Simulation summary

Pb2SiC (space group Cm)
functional: DFT (LDA)
formation energy: 0.64 eV/atom

Sc4InAlN6 (space group C2/m)
functional: DFT (LDA)
remark: doubtful: it includes the strain energy of another functional's geometry
formation energy: -1.73 eV/atom

Ag2CuNbO4 (space group P-6m2)
functional: DFT-PBEsol
formation energy: -0.99 eV/atom

Hf2Zr3VN6 (space group C2)
functional: DFT-PBE
remark: doubtful: it includes the strain energy of another functional's geometry
formation energy: -1.79 eV/atom

Ga6Al2P7As (space group P3m1)
functional: rSCAN
remark: doubtful: it includes the strain energy of another functional's geometry
formation energy: -0.55 eV/atom

PbGe4Se2Te3 (space group I4mm)
functional: PET-OMat-S (machine-learned potential)
formation energy: -0.16 eV/atom

Mg2ZrSiO6 (space group R3)
functional: SevenNet-0 (machine-learned potential)
formation energy: -2.84 eV/atom

Al2AsP (space group P-4m2)
functional: DFT-PBEsol
formation energy: -0.51 eV/atom

Al4Ga2PNAs4 (space group C222)
functional: DFT-PBE
formation energy: -0.47 eV/atom

Al3In2P3Sb2 (space group Cm)
functional: PET-OMAD-S (machine-learned potential)
formation energy: -0.24 eV/atom

AgGaSeS (space group I2_12_12_1)
functional: vdW-DF-cx
formation energy: -0.49 eV/atom

Nb4TaN5 (space group R-3m)
functional: DFT (LDA)
formation energy: -1.40 eV/atom

In3B5N8 (space group P3m1)
functional: r2SCAN+SOC
remark: doubtful: it includes the strain energy of another functional's geometry
formation energy: 0.15 eV/atom

cubic calcium zirconate (space group Pm-3m), relaxed from Pm-3m
functional: DFT-PBE
formation energy: -3.15 eV/atom
measured: CaZrO3 (Pnma): formation enthalpy -1767 kJ/mol (298 K, Kubaschewski's thermochemical tables)

Cr7MoN8 (space group Cm)
functional: LAK
remark: doubtful: it includes the strain energy of another functional's geometry
formation energy: -0.26 eV/atom

VNbS4 (space group P2_1/c)
functional: DFT (r2SCAN)
formation energy: -1.05 eV/atom

InBP2 (space group P-4m2)
functional: DFT-PBE
formation energy: 0.06 eV/atom

Hf2CN (space group C2/m)
functional: TPSS
remark: doubtful: it includes the strain energy of another functional's geometry
formation energy: -1.55 eV/atom

Ta2NbPO10 (space group Pmm2)
functional: DFT-PBE
remark: doubtful: it includes the strain energy of another functional's geometry
formation energy: -2.32 eV/atom

TaNb3AsP3 (space group Pmm2)
functional: revTPSS
remark: doubtful: it includes the strain energy of another functional's geometry
formation energy: -0.97 eV/atom

RuIr2NbO8 (space group Cmm2)
functional: MACE-MPA-0 (machine-learned potential)
formation energy: -1.41 eV/atom

Ag5AuSn2 (space group Pmm2)
functional: PET-OMat-S (machine-learned potential)
formation energy: -0.05 eV/atom

Co2Pt2SiGe (space group P-6m2)
functional: PET-OMat-S (machine-learned potential)
formation energy: -0.26 eV/atom

Cs2RhCl3I3 (space group R3m)
functional: DFT-PBEsol
formation energy: -1.13 eV/atom